First-principles data

When MgTlNaF₆ in P4₂nm is calculated with r2SCAN meta-GGA, the hole mass (in the ab plane) is 4.8 m_e and the hole mass (along c) is 43 m_e.
Experimentally, MgGeO3 (Pbca) has an optical gap of 5.68 eV (polycrystal, 295 K, diffuse reflectance). When orthoenstatite-type magnesium metagermanate is calculated with r2SCAN meta-GGA, the calculated least direct gap is 3.84 eV.
We ran r²SCAN+rVV10 on C₁₇H₁₂N₆O₃S₂ in C2/c and found that its mean Bader basin volume (C) is 9.3 Å³, its mean Bader basin volume (H) is 6.3 Å³, its mean Bader basin volume (O) is 14.7 Å³, its mean Bader basin volume (N) is 15.2 Å³ and its mean Bader basin volume (S) is 26.9 Å³.
We ran r2SCAN meta-GGA on Fr2ZrTe3O12 in R-3m and found that its field gradient Vzz (Fr) is -3.83 ×10²¹ V/m², its field gradient's asymmetry (Fr) is 0.00, its field gradient Vzz (Zr) is -7.16 ×10²¹ V/m², its field gradient's asymmetry (Zr) is 0.00, its quadrupole coupling size (Zr) is 30.5 MHz and its highest NQR line (Zr) is 9.14 MHz.
When Tl₂KBS₃ in P2₁/m is calculated with r²SCAN+rVV10, the energy of formation is -0.8 eV/atom.
We ran r2SCAN meta-GGA on Rh₁₂NiMn₃ in P4/mmm and found that its mean Bader basin volume (Mn) is 9.8 Å³, its mean Bader basin volume (Ni) is 10.4 Å³ and its mean Bader basin volume (Rh) is 14.8 Å³.
We ran r2SCAN meta-GGA on Cu₂BaP₂ in I4/mmm and found that its nearest neighbours (Cu–P) is 2.34 Å and its nearest neighbours (Ba–P) is 3.35 Å.
When Na2Ag2PuTe4 in C2/m is calculated with r²SCAN+rVV10, the band centre from the Fermi level (filled shells, Te 5s) is -10.74 eV, the electrons per atom (filled shells, Te 5p) is 4.6 and the band centre from the Fermi level (filled shells, Te 5p) is -2.15 eV.
When C₁₄H₁₇NO₃ in Cc is calculated with r2SCAN meta-GGA, the r2SCAN gap without the coupling is 3.10 eV.
When K2[B(OH)3](C2O4) in Pnma is calculated with r²SCAN+rVV10, the nearest neighbours (H–O) is 0.98 Å, the nearest neighbours (C–O) is 1.25 Å, the nearest neighbours (B–O) is 1.36 Å and the nearest neighbours (K–O) is 2.67 Å.
When Zn₃CuPd₂Zr₃ in P6̄2m is calculated with r2SCAN meta-GGA, the resistivity times mean free path along worst axis is 31.2 ×10⁻¹⁶ Ω m².
When GaAu₆Ge₂ in C2/m is calculated with r2SCAN meta-GGA, the energy of formation is 0.1 eV/atom.